Within PBE, orthorhombic zirconium vanadium platinum silicide (ZrVPt2Si2) (Pmn2_1) (ferromagnetic) is found to have a lattice constant a of 3.882 Å, a lattice constant b of 6.435 Å, a lattice constant c of 7.438 Å, a density of 10.52 g/cm³ and a mean distance to the nearest neighbour of 2.507 Å.

orthorhombic scandium indium gallium nitride (ScInGaN3) (Imm2) was studied in PBE, where its lattice constant a equals 3.175 Å, its lattice constant b equals 4.599 Å, its lattice constant c equals 9.448 Å, its density equals 6.535 g/cm³ and its mean distance to the nearest neighbour equals 2.182 Å.

Within PBE, tetragonal calcium copper oxide (CaCu2O2) (I4_1/amd) (biaxial ε∥ = +2%, (001) plane) is found to have a lattice constant a of 5.445 Å, a lattice constant c of 9.375 Å, a density of 4.760 g/cm³, a mean distance to the nearest neighbour of 1.935 Å, a shortest distance from Cu to its first shell of neighbours of 1.856 Å and a longest distance from Cu to its first shell of neighbours of 1.856 Å.

Within PBEsol, orthorhombic NiSn4 intermetallic (Ccce) is found to have a lattice constant a of 6.262 Å, a lattice constant b of 11.42 Å, a lattice constant c of 6.216 Å, a density of 7.971 g/cm³ and a mean distance to the nearest neighbour of 2.687 Å.

MoSTe (R3m) (-1.6% biaxial strain in the (0001) plane) was studied in r²SCAN+D3(BJ), where its lattice constant a equals 3.298 Å, its lattice constant c equals 19.85 Å, its density equals 6.813 g/cm³, its mean distance to the nearest neighbour equals 2.508 Å, its shortest distance from Mo to its first shell of neighbours equals 2.411 Å and its longest distance from Mo to its first shell of neighbours equals 2.701 Å.

Within PBEsol, rhombohedral hafnium niobium oxide (HfNbO4) (R-3m) is found to have a lattice constant a of 3.514 Å, a lattice constant c of 17.39 Å, a density of 8.989 g/cm³, a mean distance to the nearest neighbour of 2.153 Å, a shortest distance from O to its first shell of neighbours of 2.149 Å and a longest distance from O to its first shell of neighbours of 2.189 Å.

Within r2SCAN, tetragonal barium bismuth niobium oxide (Ba2BiNbO6) (I4/m) is found to have a lattice constant a of 6.028 Å, a lattice constant c of 8.677 Å, a density of 7.084 g/cm³ and a mean distance to the nearest neighbour of 2.188 Å.

Within PBEsol, monoclinic tantalum titanium vanadium oxide (TaTiV2O8) (Cm) is found to have a lattice constant a of 12.33 Å, a lattice constant b of 3.788 Å, a lattice constant c of 6.451 Å, a density of 5.300 g/cm³, a mean distance to the nearest neighbour of 1.864 Å and a β of the conventional cell of 107.4 °.

rhombohedral scandium indium aluminum oxide (ScIn2AlO6) (R3) (at 5 GPa) was studied in PBEsol, where its lattice constant a equals 5.240 Å, its lattice constant c equals 13.88 Å, its density equals 5.999 g/cm³, its mean distance to the nearest neighbour equals 1.972 Å, its shortest distance from O to its first shell of neighbours equals 1.900 Å and its longest distance from O to its first shell of neighbours equals 2.255 Å.

Within r2SCAN, tetragonal titanium tungsten oxide (TiWO4) (I-4m2) (biaxial ε∥ = -1.5%, (001) plane) is found to have a lattice constant a of 3.843 Å, a lattice constant c of 8.667 Å, a density of 7.673 g/cm³, a mean distance to the nearest neighbour of 1.923 Å, a shortest distance from O to its first shell of neighbours of 1.922 Å and a longest distance from O to its first shell of neighbours of 2.116 Å.

Within PBE, trigonal yttrium lutetium oxide (YLuO3) (P3m1) is found to have a lattice constant a of 3.618 Å, a lattice constant c of 5.834 Å, a density of 7.833 g/cm³, a mean distance to the nearest neighbour of 2.246 Å, a shortest distance from O to its first shell of neighbours of 2.153 Å and a longest distance from O to its first shell of neighbours of 2.569 Å.

tetragonal BaNbO6ScSr (P4/nmm) (under uniaxial strain of -1.2% in the [110] direction) was studied in PBE, where its lattice constant a equals 5.789 Å, its lattice constant c equals 8.322 Å, its density equals 5.463 g/cm³, its mean distance to the nearest neighbour equals 2.161 Å, its shortest distance from Ba to its first shell of neighbours equals 2.828 Å and its longest distance from Ba to its first shell of neighbours equals 3.011 Å.

Within PBE, orthorhombic cesium iron sulfide (CsFeS2) (Immm) (biaxial ε∥ = -3%, (001) plane) is found to have a lattice constant a of 5.167 Å, a lattice constant b of 7.003 Å, a lattice constant c of 12.79 Å, a density of 3.630 g/cm³, a mean distance to the nearest neighbour of 2.529 Å and a shortest distance from Fe to its first shell of neighbours of 2.193 Å. Experimentally, CsFeS2 (Immm) has a = 5.42, b = 7.13, c = 11.92 Å (diffraction, on the paper's own axes). Experimentally, unstrained CsFeS2 (Immm) has a density of 3.64 g/cm³ (X-ray density, X-ray diffraction).

hexagonal AlB2Ga3N6 (P-6m2) was studied in PBE+D3(BJ), where its lattice constant a equals 3.018 Å, its lattice constant c equals 20.62 Å, its density equals 3.489 g/cm³ and its mean distance to the nearest neighbour equals 1.743 Å.

orthorhombic ordered NiGe0.5Si0.5 (Pmc2_1) (biaxial ε∥ = +0.5%, (010) plane) was studied in PBE, where its lattice constant a equals 3.427 Å, its lattice constant b equals 5.721 Å, its lattice constant c equals 5.325 Å, its density equals 6.938 g/cm³, its mean distance to the nearest neighbour equals 2.322 Å and its shortest distance from Si to its first shell of neighbours equals 2.294 Å.

Ba2LaNbO6 (C2/m) (-2% biaxial strain in the (001) plane) was studied in PBEsol, where its lattice constant a equals 10.26 Å, its lattice constant b equals 5.933 Å, its lattice constant c equals 6.183 Å, its density equals 6.402 g/cm³, its mean distance to the nearest neighbour equals 2.175 Å and its shortest distance from Ba to its first shell of neighbours equals 2.719 Å.